Simulation summary

## ordered Zr0.5Ti0.5N (P4/mmm)
DFT (PBE) results
cell length a: 3.151 Å
lattice parameter c: 4.438 Å
mass per unit volume: 6.296 g/cm^3
mean nearest-neighbour distance: 2.219 Å
minimum first-shell distance around Ti: 2.219 Å
first-shell Ti bond distance (max.): 2.228 Å

## ordered CsCl0.25Br0.75 (Cmmm), ε_biax = -1.5% in the (001) plane
PBE+D4 results
remark: doubtful
orientationally averaged effective hole mass (harmonic average): 1.568 m0

## Pb3S2Se (C2/m), under +4.5% shear between [001] and [010]
DFT (PBE) results
theoretical E_gap: 0.21 eV

## Sn2Si3CGe4 (R3m), ε_biax = +1.5% in the (0001) plane
DFT (PBE) results
mean density of states in a window of roughly ±0.2 eV centred on EF: 0.087 states/eV per atom
strain-induced change in total energy: 4.700 meV atom⁻¹
mean in-plane stress σ∥ (positive = tensile): 2.293 GPa

## InBAsSb (R3m)
DFT (PBEsol) results
average vF: 9.351 10⁵ m/s

## Li2MnF6 (lithium manganese fluoride) (P-31c)
PBE+U results
total magnetic moment per atom: 0.33 μB per atom

## RbNbF3 (rubidium niobium fluoride) (Pm-3m), pressure: 4 GPa
PET-MAD-S 1.6 (machine-learned potential) results
average volume per atom: 15.2 Å³/atom

## MoSTe (P3m1), +0.5% biaxial strain in the (0001) plane
PBE+D3(BJ) results
average volume per atom: 20.6 Å³/atom

## InAlTe3 (P63/mmc)
DFT (LDA) results
formation enthalpy: -0.16 eV atom⁻¹

## Pt4Pd2Si3 (platinum palladium silicide) (Amm2), under +3.38% shear between [010] and [100]
rev-vdW-DF2 results
mean density of states in a window of roughly ±0.2 eV centred on EF: 0.231 states/eV per atom

## ordered In0.5Al0.5Sb (Cm), -1% [001] uniaxial strain
MACE-MPA-0 (machine-learned potential) results
average volume per atom: 32.7 Å³/atom

## ordered WS1.2Se0.8 (Cm), ε_biax = -2.4% in the (001) plane
HSE06@PBE results
theoretical smallest direct gap: 1.857 eV

## Ba2Sr2Mn3F14 (barium strontium manganese fluoride) (P-62m)
PBE+U results
cell length a: 6.999 Å
lattice parameter c: 7.688 Å

## Ni-Ag compound NiAg (R-3m), (11-20) biaxial strain, ε∥ = +3%, ε⊥ = 0
DFT (PBE) results
DOS(EF): 1.096 states/eV per atom
average vF: 3.103 10⁵ m/s
strain-induced change in total energy: 21.56 meV atom⁻¹
mean in-plane stress σ∥ (positive = tensile): 7.561 GPa

## SnZn6SeTe6 (Cm)
DFT (PBE) results
remark: doubtful
effective mass of electrons: 0.36 m0

## Ge3Si (P-4m2)
MS2 results
average volume per atom: 22.1 Å³/atom

## ordered GaP0.25As0.75 (I-42m)
DFT (PBE) results
effective mass of electrons: 0.03 m0
experimental value: GaP0.25As0.75 (alloy, F-43m): electron mass 0.15 m_e (5.7e+18 carriers per cm³, 300 K, n-type, reflectivity and Faraday rotation)

## Y2GeSiO7 (C2/m), C2/m site ordering, fraction of unlike pairs = 0%
DFT (PBE) results
remark: doubtful: it includes the strain energy of another functional's geometry
formation enthalpy: -2.85 eV atom⁻¹

## BiSbI6, two-dimensional (2D) nanosheet
DFT (PBEsol) results
remark: without LO-TO splitting
maximum zone-center phonon frequency (no LO-TO splitting): 167 1/cm

## Na3HF2 (C2/m), +0.8% uniaxial strain along [100]
rev-vdW-DF2 results
theoretical E_gap: 4.17 eV

## HfSnS2Se2, two-dimensional (2D) nanosheet
hybrid DFT (HSE06) results
theoretical E_gap: 0.46 eV

## MoGeSi (Pnma)
AM05 results
mean density of states in a window of roughly ±0.4 eV centred on EF: 0.122 states/eV per atom

## ordered Mg0.5Zn0.5Se0.75Te0.25 (P3m1)
PET-MAD-S 1.6 (machine-learned potential) results
remark: without LO-TO splitting
maximum zone-center phonon frequency (no LO-TO splitting): 330 1/cm

## MgGeN2 (P3m1)
GW (G0W0@PBE) results
theoretical E_gap: 0.79 eV
experimental value: MgGeN2 (Pna21): band gap 4.28 eV (film, optical transmittance)